Computed values

With SCAN, we obtain for a 2D sheet of CdCl₂ (space group R-3m, no. 166) (1-layer) a calculated direct gap Eg,dir of 4.607 eV. Measurements on bulk CdCl2 (R-3m) find a band gap of 6.4 eV (single crystal, near-normal-incidence reflectance). With r²SCAN+D3(BJ)-ATM, we obtain for wurtzite-derived MgGeN₂ (1 0 0) (thickness t = 13.8 Å) a VBM depth below vacuum of 5.00 eV. With HSE06, we obtain for a sheet of In3GaSeS3 (remark: doubtful: it includes the strain energy of another functional's geometry) a ΔE_mix vs. isostructural 2D In₃GaSe₄ and 2D In₃GaS₄ of 0.365 meV per atom. Calculations on Ca₂NH (10-10) (space group P-3m1, no. 164) (thickness t = 15.0 Å) with PBEsol yield an electron affinity (EA) of 1.36 eV. Calculations on the (111) surface of Cu2O (space group Pn-3m) (7.5 Å film) with PBE yield a VBM depth below vacuum of 4.87 eV. Experiment gives it an ionisation energy of 5.54 eV (cuprite, simple cubic, (111) face, 300 K, photoemission with 6 eV laser light). With PBEsol, we obtain for TiHf₂N₃ (0 0 1) (space group Immm, no. 71) (thickness t = 14.0 Å) a density of states N(E) averaged over approximately EF ± 0.2 eV of 0.514 states/eV per atom. Calculations on a 2D sheet of VOClBr (space group Imm2, no. 44) (1-layer) with vdW-DF-C09 yield a formation energy per atom of -1.78 eV/atom. With LDA, we obtain for a Sb-on-Te substitution in Hg₃CdSe₂Te₂ (space group Cmm2, no. 35) (substituted fraction x = 1/8) (remark: doubtful: it includes the strain energy of another functional's geometry) a substitution energy of 0.82 eV. With r2SCAN, we obtain for a Cd-on-Ga substitution (4-fold site) in AlGaO₃ (space group Cm, no. 8) (substituted fraction x = 1/6) a net spin magnetization integrated over the cell of 1 Bohr magnetons and a largest local magnetic moment (spin contribution) of 0.218 Bohr magnetons. With HSE06, we obtain for TiCoLi₂O₄ (0 1 0) (space group C2/m, no. 12) (thickness t = 5.9 Å) a VBM depth below vacuum of 6.35 eV. Calculations on a (100) slab of Cu₃Sb (roughly 9 angstroms thick) with r2SCAN yield a density of states N(E) averaged over approximately EF ± 0.2 eV of 0.210 states/eV per atom. With r2SCAN, we obtain for MoTa (space group Pm-3m, no. 221) a bulk modulus of 241 GPa.